Computed values

TaRh3Ga2 (No. 123)
functional: DFT (r2SCAN)
CIELAB lightness L*: 80
CIELAB a* (+ red, − green): -2
CIELAB b* (+ yellow, − blue): 7
CIELAB chroma C*: 8

Cs2BeBr4 (Pnma)
functional: r2SCAN+rVV10
effective mass of holes in the b direction: 2.9 m₀
c-axis hole effective mass: 3.5 m₀
hole effective mass along a: 6.5 m₀

ZrAu4Al3 (R-3m)
functional: DFT (r2SCAN)
bulk modulus: 138 GPa

VPS4 (No. 12)
functional: hybrid DFT (HSE06)
theoretical minimum direct band gap: 0.89 eV

Ba3FeUSe6 (R-3c)
functional: r2SCAN+rVV10
in-plane (ab) electron effective mass: 5.4 m₀
electron mass parallel to the c-axis: 1.4 m₀

C14H34B18CoOS4 (No. 1)
functional: r2SCAN+rVV10 shifted to the HSE06 gap
static refractive index n(0): 1.91
clamped-ion dielectric permittivity ε(∞): 3.66
refractive index at a wavelength of 589 nm: 2.02
static electronic birefringence: 0.371
optical anisotropy Δn (589 nm): 0.523
energy at which direct absorption first reaches 1 per micrometre: 2.75 eV

YCu (Cmcm)
functional: DFT (r2SCAN)
formation energy per atom: -0.23 eV atom⁻¹
expt.: YCu (Pm-3m): formation enthalpy = -39 kJ/mol

Mg6Ag5Ga (Cmmm)
functional: DFT (r2SCAN)
mean Bader charge on magnesium atoms: 1.55 e
mean Bader charge on silver atoms: -1.56 e
mean Bader charge on gallium atoms: -1.54 e

Ba2RhRuO6 (No. 12)
functional: hybrid DFT (HSE06)
theoretical VBM–CBM gap: 0.83 eV

Y6Sb3TeSe2 (No. 12)
functional: r2SCAN+rVV10
Fermi-level DOS including spin-orbit effects: 0.36 per eV per atom

(NH4)2SnP4O13 (No. 2)
functional: r2SCAN+rVV10
formation energy per atom: -1.67 eV atom⁻¹

LaPdF6 (No. 225)
functional: r2SCAN shifted to the HSE06 gap
direct-transition absorption coefficient α(589 nm): 0.00 per μm
ideal solar cell efficiency η (thickness L = 0.5 μm, direct absorption): 10.5 %